Compound  Symmetry  Case  Method  Remark  Result  lab value
Ge3Si3C8  R3m  -  LDA  -  computed width of the largest electronic gap close to EF 0.738 eV; computed HOMO-LUMO gap 0.738 eV  -
BeZn3S2Se2  Cmm2  neutral Zn vacancy (site 2 of 2), 32-atom cell  PBEsol  doubtful: the moment doesn't fit the electron count, so bands are partly filled on this k-mesh  computed width of the largest electronic gap close to EF 2.111 eV; computed HOMO-LUMO gap 0.000 eV  -
BaLa2O4  Cmcm  neutral barium self-interstitial (Ba_i), 28-atom cell  HSE06  -  computed width of the largest electronic gap close to EF 3.215 eV; computed HOMO-LUMO gap 0.000 eV  -
Cd3Zn4SSe6  Cm  substitutional indium on the cadmium site (In_Cd) (site 1 of 3), 11.1% In  HSE06  -  computed width of the largest electronic gap close to EF 1.620 eV; computed HOMO-LUMO gap 0.000 eV  -
Sr4PbO5  I4  -  TASK  -  computed width of the largest electronic gap close to EF 4.239 eV; computed HOMO-LUMO gap 4.239 eV  -
chalcopyrite silver aluminum sulfide  -  substitutional iridium on the silver site (Ir_Ag), 1 in 10  LDA  -  computed width of the largest electronic gap close to EF 0.554 eV; computed HOMO-LUMO gap 0.554 eV  undoped AgAlS2 (I-42d): band gap = 3.19 eV (single crystal, 300 K, thermoreflectance)
Mg2Ge2PAs3  C2  -  HSE06  -  computed width of the largest electronic gap close to EF 1.799 eV; computed HOMO-LUMO gap 1.799 eV  -
alpha-BiSeO3Cl  -  neutral oxygen self-interstitial (O_i), 24-atom cell  HSE06  -  computed width of the largest electronic gap close to EF 4.381 eV; computed HOMO-LUMO gap 4.381 eV  -
In2Ga2SeTe3  P3m1  neutral selenium monovacancy (V_Se), 32-atom cell  HSE06+D3(BJ)  -  computed width of the largest electronic gap close to EF 0.420 eV; computed HOMO-LUMO gap 0.420 eV  -
Ba2TlNbO6  C2/m  substitutional chlorine on the oxygen site (Cl_O) (4-fold site), 1 in 24  LDA  -  computed width of the largest electronic gap close to EF 1.151 eV; computed HOMO-LUMO gap 0.000 eV  -
Sn6SiO8  F-43m  substitutional germanium on the tin site (Ge_Sn), 4.17% Ge  HISS  doubtful: the cells may differ in a second way, such as a distortion that only some of them made, so their differences needn't come from the stated change  computed width of the largest electronic gap close to EF 2.380 eV; computed HOMO-LUMO gap 2.380 eV  -
V2IrCoGe2  Pm  -  r2SCAN+rVV10  -  computed width of the largest electronic gap close to EF 0.630 eV; computed HOMO-LUMO gap 0.630 eV  -
RbCrS2O8  P-3  -  revM11  -  computed width of the largest electronic gap close to EF 10.95 eV; computed HOMO-LUMO gap 10.95 eV; maximum atom-resolved spin moment 2.908 Bohr magnetons  -
RuFeP4  P2/m  neutral iron monovacancy (V_Fe), 24-atom cell  M06-HF  doubtful  computed width of the largest electronic gap close to EF 3.319 eV; computed HOMO-LUMO gap 3.319 eV  -
Ga8Te3Se3S2  Cm  neutral Ga vacancy (site 5 of 8), 32-atom cell  LDA  -  computed width of the largest electronic gap close to EF 0.431 eV; computed HOMO-LUMO gap 0.000 eV  -
Ba2ScBiO6  R-3  neutral oxygen monovacancy (V_O), 30-atom cell  LDA  -  computed width of the largest electronic gap close to EF 1.341 eV; computed HOMO-LUMO gap 1.341 eV  -
ScTlIn2Cl6  R3  -  DD-r2SCANH  -  computed width of the largest electronic gap close to EF 4.903 eV; computed HOMO-LUMO gap 4.903 eV  -
Zr2Sn2S7Se  Pm  -  r2SCAN+rVV10  -  computed width of the largest electronic gap close to EF 0.250 eV; computed HOMO-LUMO gap 0.250 eV  -
rock-salt gallium nitride  Fm-3m  substitutional lead on the gallium site (Pb_Ga), 1 in 27  r²SCAN  -  computed width of the largest electronic gap close to EF 0.688 eV; computed HOMO-LUMO gap 0.000 eV  undoped GaN (wurtzite, P63mc): band gap = 3.51 eV (2 K)
chalcopyrite cadmium germanium arsenide  -  -  TASK  -  computed width of the largest electronic gap close to EF 0.546 eV; computed HOMO-LUMO gap 0.546 eV  band gap = 0.53 eV (chalcopyrite, 298 K)
Sr3Ga3N5  P-1  neutral nitrogen monovacancy (V_N) (site 2 of 5), 44-atom cell  HSE06  -  computed width of the largest electronic gap close to EF 1.216 eV; computed HOMO-LUMO gap 0.680 eV; net spin magnetization integrated over the cell 1 Bohr magnetons; maximum atom-resolved spin moment 0.079 Bohr magnetons  -
LaAuS2  Pbcm  -  HSE06  -  computed width of the largest electronic gap close to EF 2.052 eV; computed HOMO-LUMO gap 2.052 eV  -
wurtzite magnesium selenide  -  -  vdW-DF-C09  -  computed width of the largest electronic gap close to EF 2.782 eV; computed HOMO-LUMO gap 2.782 eV  MgSe (zinc blende, F-43m): band gap = 4.05 eV (300 K)
PdSi7O16  P1  far pair  HSEsol  -  computed width of the largest electronic gap close to EF 2.299 eV; computed HOMO-LUMO gap 1.808 eV; net spin magnetization integrated over the cell 4 Bohr magnetons; maximum atom-resolved spin moment 0.782 Bohr magnetons  -
Chevrel-phase Mo3S4  -  substitutional iodine on the sulfur site (I_S) (4-fold site), 1 in 16  PBEsol  doubtful: the cell isn't fully relaxed  computed width of the largest electronic gap close to EF 0.267 eV; computed HOMO-LUMO gap 0.000 eV  undoped Mo3S4 (Mo6PbS8 type, R-3): band gap = 0 eV (a metal, no gap)
In4Ga4SSe7  P1  -  LC-ωPBE  -  computed width of the largest electronic gap close to EF 5.906 eV; computed HOMO-LUMO gap 5.906 eV  -
Cs2AuBi  Cmcm  Sb substituting for Bi, 1 in 8  r²SCAN  -  computed width of the largest electronic gap close to EF 1.189 eV; computed HOMO-LUMO gap 1.189 eV  -
K4H3F  I4/mmm  neutral hydrogen monovacancy (V_H) (site 2 of 2), 32-atom cell  PBEsol  -  computed width of the largest electronic gap close to EF 2.192 eV; computed HOMO-LUMO gap 0.535 eV  -
TaPtAl  F-43m  -  r²SCAN  -  computed width of the largest electronic gap close to EF 0.823 eV; computed HOMO-LUMO gap 0.823 eV  -
ilmenite-type nickel titanate  -  -  DD-r2SCANH  not the ground state  computed width of the largest electronic gap close to EF 3.618 eV; computed HOMO-LUMO gap 3.618 eV; maximum atom-resolved spin moment 1.720 Bohr magnetons  ordered moment = 2.25 μB (ilmenite, for Ni)
ilmenite-type magnesium metagermanate  -  substitutional platinum on the magnesium site (Pt_Mg), 1 in 8  LAK  -  computed width of the largest electronic gap close to EF 2.192 eV; computed HOMO-LUMO gap 2.192 eV  undoped MgGeO3 (Pbca): optical gap = 5.68 eV (polycrystal, 295 K, diffuse reflectance)
lead zirconate  Pbam  substitutional titanium on the zirconium site (Ti_Zr), 1 in 8  r2SCAN0+SOC  -  computed width of the largest electronic gap close to EF 4.630 eV; computed HOMO-LUMO gap 4.630 eV  -